Calculated properties

At the LDA level, Ca1 Ge1 P1 Ru2 in I4mm shows a volume of 16 Å³ per atom. At the PBEsol level, Ag1 Nb4 Pd1 in Cmmm shows an energy of formation of -0.1 eV per atom. According to PET-OMAD-S (machine-learned potential), Ti2C (dititanium carbide) in R-3m has an elastic constant C44 of 24.82 GPa, a Poisson's ratio (Hill average) of 0.309, a longitudinal speed of sound in a polycrystal of 6.618 km/s, a transverse speed of sound in a polycrystal of 3.480 km/s and an elastic Debye temperature of 493.5 K. At the r2SCANh level, CaAl2S4 (calcium thioaluminate) in I422 shows a computed smallest direct gap of 4.822 eV. Experimentally, CaAl2S4 (Fddd) has an optical gap of 4.83 eV (at 13 K, by optical absorption, on a single crystal). At the PBEsol level, Be1 Cd1 Hg1 Se3 in P3m1 (remark: doubtful: the gap is so narrow that the bands may be inverted) shows a mean electron mass of 0.04 electron masses. According to r2SCAN, C4 Ge1 Pb2 Si2 Sn1 in P1 (+1% uniaxial strain along [001], other dimensions held) has a lowest optical phonon at the zone centre (negative if imaginary) of 88.30 cm⁻¹. At the WC level, Al1 Au2 in I4/mcm (remark: doubtful: it includes the strain energy of another functional's geometry) shows an energy of formation of -0.2 eV per atom. Experimentally, Al1 Au2 (phase not stated) has a formation enthalpy of -25 kcal/mol (298 K). At the PBEsol level, Ag1 Cu1 O1 in Cmcm shows a highest zone-centre vibration of the computed cell of 624.5 cm⁻¹.